First-principles data

Q: What does DFT-PBE give for CoAuC2 (space group Amm2) (constrained to the CoCuC2 lattice)?
A: The DOS within ~0.2 eV of EF is 0.564 states/eV per atom, the Fermi velocity averaged over the Fermi surface is 2.973 10⁵ m/s, the near-EF spin polarization is -17.57 % and the maximum spin magnetic moment on a single atom is 0.671 μB.

Task: estimate the PBE+D3(BJ) result for ZrSn3S7Se (space group P3m1).
Answer: enthalpy of formation -0.77 eV/atom

Q: What does PBEsol+D3(BJ) give for In9Ga3Se6TeS5 (space group P31m) (under biaxial strain of -1% in the (0001) plane)?
A: The hole effective mass mh* harmonically averaged over directions is 0.228 m0.

Q: What does DFT-PBE give for TiGeO4 (space group Pmn21)?
A: The average volume per atom is 10.3 Å3/atom.

Q: What does PBE+D3(BJ) give for ordered Na3OCl0.5Br0.5 (space group P4/mmm)?
A: The average volume per atom is 18.3 Å3/atom.

Q: What does PBE0@PBE give for Al3As2Sb (space group C222)?
A: The theoretical band gap is 2.12 eV.

Q: What does MACE-MPA-0+D3(BJ) (machine-learned potential) give for CaAl2HfO6 (space group R32) (remark: without LO-TO splitting)?
A: The maximum zone-center phonon frequency (no LO-TO splitting) is 801 cm⁻¹.

Task: estimate the HSE06@PBE result for ordered Sn0.25Ge0.5Si0.25O2 (space group C2) (under biaxial strain of -1.5% in the (100) plane).
Answer: theoretical minimum direct band gap 4.741 eV

Task: estimate the DFT-PBE result for GaAlAs2 (space group Cm) (R3m order).
Answer: a-axis lattice constant 21.09 angstrom, unit-cell parameter b 4.061 angstrom, length of lattice vector c 7.028 angstrom, density 4.329 g/cm^3 and avg. NN distance rNN 2.483 angstrom

Q: What does optB88-vdW give for ordered HfW0.5Mo1.5N3 (space group P3m1)?
A: The DOS within ~0.4 eV of EF is 0.364 states/eV per atom.

Q: What does HSE06@PBE give for beta-Si3N4 (space group P63/m) (at 2 GPa)?
A: The theoretical band gap is 5.75 eV.
As measured, Si3N4 (amorphous) at ambient pressure has a band gap of 5.0 eV (298 K).

Q: What does DFT-PBE give for Li6F5Br (space group P2/m) (at 6 GPa)?
A: The a-axis lattice constant is 5.685 angstrom, the unit-cell parameter b is 2.990 angstrom, the length of lattice vector c is 7.058 angstrom, the density is 3.005 g/cm^3, the avg. NN distance rNN is 1.975 angstrom and the minimum distance from Li to its nearest neighbors is 1.850 angstrom.

Q: What does PET-OMAD-S (machine-learned potential) give for Ga3Al3N5As (space group Cm)?
A: The enthalpy of formation is -0.72 eV/atom.

Q: What does DFT-PBE give for NaScTe2 (space group I4/mcm)?
A: The average volume per atom is 31.8 Å3/atom.

Task: estimate the DFT-PBE result for Mo6IrPt (space group Pm-3) (remark: doubtful: it includes the strain energy of another functional's geometry).
Answer: enthalpy of formation -0.08 eV/atom

Q: What does PBE+D3(BJ) give for Rb5NaSe3 (space group P-62m)?
A: The theoretical band gap is 1.09 eV.

Q: What does PBE+U give for Ba2Tb2Cr4O11 (space group Cmmm)?
A: The a-axis lattice constant is 7.946 angstrom, the unit-cell parameter b is 15.47 angstrom and the length of lattice vector c is 3.913 angstrom.

Task: estimate the DFT-r2SCAN result for PtInSn (space group F-43m).
Answer: average volume per atom 22.1 Å3/atom

Q: What does PET-OMat-S (machine-learned potential) give for an isolated sheet of ordered Zr0.5Ti0.5SnS4 (in-plane strain: +0.75%, biaxial)?
A: The E_strained − E_unstrained is 1.043 meV atom⁻¹ and the mean normal membrane stress (tension positive) is 0.569 N/m.

Q: What does PBEsol+D3(BJ) give for w-boron nitride (uniaxial [0001] strain of +1.5%)?
A: The hole effective mass mh* harmonically averaged over directions is 0.686 m0, the E_strained − E_unstrained is 4.011 meV atom⁻¹ and the uniaxial stress σ (positive in tension) is 15.26 GPa.

Q: What does revPBE give for Ni3AgCu2Sn2 (space group Pmm2)?
A: The average volume per atom is 14.8 Å3/atom.

Q: What does DFT-PBE give for PbSi2Ge3 (space group C222) (under biaxial strain of +1.5% in the (010) plane)?
A: The DOS within ~0.4 eV of EF is 0.094 states/eV per atom, the E_strained − E_unstrained is 3.302 meV atom⁻¹ and the half-trace of the in-plane stress tensor (compression negative) is 1.405 GPa.

Task: estimate the PBE0 result for SC16 GaAs (space group Pa-3) (remark: doubtful: the k-mesh, or the interpolation on it, may be too coarse).
Answer: theoretical minimum direct band gap 0.603 eV
In the lab, GaAs (zincblende, F-43m) shows a band gap of 1.42 eV (297 K, earlier measurement quoted from literature).

Q: What does DFT-PBEsol give for Na2NiO2 (space group I4/mmm) (remark: not the ground state)?
A: The bulk modulus is 46 GPa.

Q: What does DFT-PBEsol give for CrTiHfN3 (space group Imm2) (+2% biaxial strain in the (001) plane, other dimensions held)?
A: The DOS within ~0.2 eV of EF is 0.355 states/eV per atom, the near-EF spin polarization is -21.30 %, the maximum spin magnetic moment on a single atom is 2.071 μB, the E_strained − E_unstrained is 14.79 meV atom⁻¹ and the half-trace of the in-plane stress tensor (compression negative) is 11.87 GPa.

Q: What does PET-MAD-S 1.6 (machine-learned potential) give for wurtzite InN (space group P63mc) (remark: without LO-TO splitting)?
A: The maximum zone-center phonon frequency (no LO-TO splitting) is 571 cm⁻¹.
In experiments on InN (F-43m), the highest zone-centre phonon is 457 cm⁻¹ (film, Raman scattering).

Q: What does DFT-PBEsol give for lanthanum aluminate (space group P-3m1)?
A: The min. optical phonon freq. at Γ (imag. as negative) is -129.2 cm⁻¹, the average electronic part of the relative permittivity is 4.949, the long-wavelength index of refraction (isotropic average) is 2.225 and the ne − no is -0.166.
Experiment gives LaAlO3 (phase not stated) an electronic permittivity of 4 and a refractive index of 4.98 (at 299792 nm, at 1 THz).

Q: What does DFT-PBE give for an isolated sheet of hafnium diselenide?
A: The hole effective mass mh* harmonically averaged over directions is 0.183 m0.

Task: estimate the rev-vdW-DF2 result for GeBi2Te4 (space group R3m).
Answer: a-axis lattice constant 4.354 angstrom, length of lattice vector c 41.66 angstrom, density 7.289 g/cm^3 and avg. NN distance rNN 3.041 angstrom
In experiments on GeBi2Te4 (hexagonal, R-3m), the density is 7.54 g/cm³ (experimental density).

Q: What does revPBE give for corundum-type In2O3 (space group R-3c)?
A: The theoretical band gap is 1.02 eV.
Measurements on it find an optical gap of 3.7 eV (corundum (α)).

Task: estimate the DFT-PBEsol result for SbTe (space group P63/mmc) (initial structure: wurtzite).
Answer: average volume per atom 37.3 Å3/atom

Task: estimate the MACE-MPA-0 (machine-learned potential) result for LaAsTe3 (space group P21/m) (uniaxial [100] strain of -1.5%) (remark: doubtful: it relaxed to a cell whose proportions differ from the given one's by over 8%).
Answer: average volume per atom 30.8 Å3/atom